Au2Mg5Ba (space group Immm, No. 71); GGA-PBEsol; average volume per atom: 24 Å3/atom
lanthanum dititanate (space group C2/m, No. 12); MACE-MPA-0 (machine-learned potential); average volume per atom: 17 Å3/atom [measured: La2Ti2O7 (P21): volume 12.65 Å³/atom (diffraction)]
AlCu2Pt (space group I-4m2, No. 119); GGA-PBEsol; average volume per atom: 13 Å3/atom
La6AlLuO2 (space group Pmma, No. 51); MACE-MPA-0 (machine-learned potential); average volume per atom: 26 Å3/atom
AlZnAuTi (space group P2/m, No. 10); r²SCAN; average volume per atom: 16 Å3/atom
AgHg2GaSeS3 (space group Cm); r²SCAN; average volume per atom: 25 Å3/atom
DyLiRbCsBr6 (space group Pmmm, No. 47); GGA-PBEsol; average volume per atom: 33 Å3/atom
Ca2ZnN2 (space group I4/mmm); vdW-DF-C09; average volume per atom: 16 Å3/atom [measured: volume 16.26 Å³/atom (diffraction)]